| compound | symmetry | case | theory | result | expt. |
|---|---|---|---|---|---|
| FeCoNi | I4mm, #107 | - | MACE-MPA-0 (machine-learned potential) | energy of formation -0.01 eV per atom | - |
| NbVMoO₈ | Cm, #8 | uniaxial strain ε = -1% along [001] | DFT-r2SCAN | hole mass (harmonic mean over directions) 2.074 m_e; energy relative to the unstrained cell 0.612 meV/atom; uniaxial stress, positive in tension -1.179 GPa | - |
| Mg₂Hg₃SeTe₄ | Imm2, #44 | - | PET-MAD-S 1.6 (machine-learned potential) | volume 33.6 Å³ per atom | - |
| MoSeTe | P-6m2 | - | PBE+D3(BJ) | theoretical smallest direct gap 0.689 eV | - |
| PtWS2Te2 | P3m1 | - | DFT-PBE | density of states within about 0.2 eV of the Fermi level 0.511 states/eV per atom | - |
| A15 Mo₃Ga | - | (110)-plane biaxial strain: +2.4%, cell clamped out of plane | DFT-PBEsol | mean distance to the nearest neighbour 2.561 Å; shortest distance from Ga to its first shell of neighbours 2.760 Å; longest distance from Ga to its first shell of neighbours 2.806 Å | - |
| TiTa2IrCo8 | Cm | +2% biaxial strain in the (001) plane | DFT-PBE | volume 12.6 Å³ per atom | - |
| Si₂GeSn | Pmm2, #25 | +3% [001] uniaxial strain, lateral dimensions fixed | PW91 | theoretical band gap 0.00 eV | - |
| TiTa | Cmmm, #65 | +3% (001) biaxial strain | DFT-PBE | volume 18.1 Å³ per atom | - |
| HgZnSSe | P3m1, #156 | +0.8% (0001) biaxial strain | Stillinger-Weber (force field) | volume 24.1 Å³ per atom | - |
| t-Te | - | - | RPBE+D3 | elastic constant C44 31.52 GPa; Poisson's ratio (Hill average) 0.204; longitudinal speed of sound in a polycrystal 2.667 km/s; transverse speed of sound in a polycrystal 1.626 km/s; elastic Debye temperature 165.2 K | C44 30.94 GPa (trigonal, single crystal, 298 K), Poisson's ratio 0.33 (hexagonal), longitudinal speed of sound 2610 m/s, or 2.61 km/s, transverse speed of sound 1.41 km/s (polycrystal, 98% dense, ultrasonic pulse-echo), Debye temperature 153.15 K |
| OsRuAs₄ | P2/m, #10 | uniaxial strain ε = -0.75% along [001] | DFT-PBE | lattice constant a 5.492 Å; lattice constant b 3.031 Å; lattice constant c 6.199 Å; density 9.511 g/cm³; mean distance to the nearest neighbour 2.454 Å; shortest distance from As to its first shell of neighbours 2.451 Å | - |